Compound; Space group; Case; Theory; Remark; Result; experimental value
titania-II; -; uniaxially strained by +1.6% along [001]; LAK; -; calculated electronic band gap 2.98 eV; TiO2 (Pbcn): band gap = 3.18 eV (powder, nanostructure, valence-loss EELS and UV-VIS diffuse reflectance)
Cu₃Mn₄LuO₁₂; #204; -; PBE+U; -; formation energy from the elements -1.83 eV/atom; -
TaBiBa₂O₆; #225; -; LDA; -; volume 15.3 A^3/atom; -
Ni₃Fe₃Mn₂; #25; -; MEAM (force field); -; volume 11.7 A^3/atom; -
CdAu₃; #221; under an applied pressure of 3 GPa; PET-OMAD-S (machine-learned potential); without LO-TO splitting; highest phonon wavenumber at q = 0 (without LO–TO splitting) 155 cm-1; -
Al₄P₃As; #8; (001)-plane biaxial strain: +3.6%; GW (G0W0 from PBE); -; calculated electronic band gap 1.89 eV; -
MoReSe2Te2; P3m1; -; GGA-PBEsol; -; DOS within ~0.2 eV of EF 0.621 states/eV per atom; -
TiCrN₂; #194; -; MACE-MPA-0 (machine-learned potential); without LO-TO splitting; highest phonon wavenumber at q = 0 (without LO–TO splitting) 459 cm-1; -
LuInO₃; #155; -; GGA-PBEsol; doubtful; hole effective mass (harmonic mean over directions) 1.733 m_e; -
Ni₅Pt₄Fe₂Mn; #25; uniaxially strained by +1.5% along [100]; GGA-PBEsol; -; "DOS within ~0.4 eV of EF 0.866 states/eV per atom; spin polarisation in the vicinity of the Fermi level -31.62 %; largest local magnetic moment (spin contribution) 3.463 μ_B; energy difference ΔE with respect to the unstrained lattice 1.582 meV/atom; uniaxial tensile stress (negative in compression) 2.756 GPa"; -
GaInGe; #194; -; GGA-PBEsol; doubtful; DOS within ~0.2 eV of EF 0.382 states/eV per atom; -
In₃As₂P; #156; -; GGA-PBEsol; doubtful; "modulus of rigidity (Hill average) 25.31 GPa; modulus of elasticity (Hill average) 66.43 GPa; C11 96.43 GPa; C12 46.47 GPa; C13 33.81 GPa; C33 109.8 GPa"; -
Mn2CoO3; Immm; -1.6% biaxial strain in the (001) plane; GGA-PBEsol; -; magnetization M 1.86 μB/atom; -
AlI₃O₉; #173; -; MACE-MPA-0 (machine-learned potential); -; volume 15.0 A^3/atom; -
InGaAsBi; P3m1; -; SevenNet-l3i5 (machine-learned potential); -; bulk modulus K 37 GPa; -
AgCsF₂; #123; -; HSE06@PBE; -; calculated min. direct gap 3.745 eV; -
NbAs (niobium monoarsenide); #109; -; PET-OMat-S (machine-learned potential); -; bulk modulus K 161 GPa; bulk modulus = 180 GPa (tetragonal, high-pressure XRD)
CdSCl; #11; -; PBE+D3(BJ); -; lowest q = 0 optical phonon frequency ν_opt (minus sign if imaginary) -247.1 cm-1; -
ZnMnCd₂O₄; #8; -; GGA-PBE; -; magnetization M 0.61 μB/atom; -
PtMn; P4/mmm; +3% uniaxial strain along [001]; GGA-PBE; doubtful: the run may have ended in a false, metastable or unconverged electronic or spin state; "DOS within ~0.4 eV of EF 0.601 states/eV per atom; largest local magnetic moment (spin contribution) 3.369 μ_B"; unstrained PtMn (tetragonal, P4/mmm): ordered moment = 4.3 μB (for Mn, 290 K)
orthorhombic perovskite zinc metagermanate; -; -; PBEsol+U; doubtful: it includes the strain energy of another functional's geometry; energy relative to the R3c phase 16.72 meV/atom; -
ZrS₂ (zirconium(IV) sulfide); #225; -; WC; -; volume 19.8 A^3/atom; -
Cr₂FeSe₄; #12; (010)-plane biaxial strain: +1.5%; MACE-MPA-0 (machine-learned potential); -; "energy difference ΔE with respect to the unstrained lattice 2.019 meV/atom; mean in-plane stress σ∥ (positive = tensile) 1.135 GPa"; -
Ca2SnO4; Pbam; -1.5% uniaxial strain along [001], other dimensions held; PET-MAD-S 1.6+D3(BJ) (machine-learned potential); -; lowest q = 0 optical phonon frequency ν_opt (minus sign if imaginary) 107.0 cm-1; -
PbCdFe₄Mn₂; #166; -; GGA-PBE; -; "mass density 9.400 g cm⁻³; mean NN distance 2.626 Å; a-axis lattice constant 4.325 Å; c 21.36 Å; average nearest-neighbor distance at the 8-coordinate Pb site 2.683 Å"; -
InBNAs; P3m1; -; r²SCAN; -; "a-axis lattice constant 3.451 Å; c 5.798 Å; mass density 5.957 g cm⁻³; mean NN distance 1.845 Å"; -
In₂Zn₃Si₃N₈; #6; -1.5% [100] uniaxial strain, lateral dimensions fixed; LDA; -; electron band mass 0.26 m_e; -
HgCdSe2; P63mc; -; HSE; -; calculated min. direct gap 0.598 eV; -
Zr₂SrBaO₆; #65; -; r²SCAN; -; "mass density 5.766 g cm⁻³; mean NN distance 2.228 Å; a-axis lattice constant 8.286 Å; b-axis length 8.336 Å; c 4.198 Å; shortest Zr–X distance (X any atom) 2.088 Å"; -
MgTiO₃ (magnesium metatitanate); #15; -; GGA-PBEsol; -; average nearest-neighbor distance at the 4-coordinate Ti site 1.826 Å; -
B5As2Sb3; R3m; -; TPSS; doubtful: it includes the strain energy of another functional's geometry; formation energy from the elements 0.29 eV/atom; -
B1 rubidium bromide; -; -; GGA-PBE; -; hole effective mass (harmonic mean over directions) 1.465 m_e; -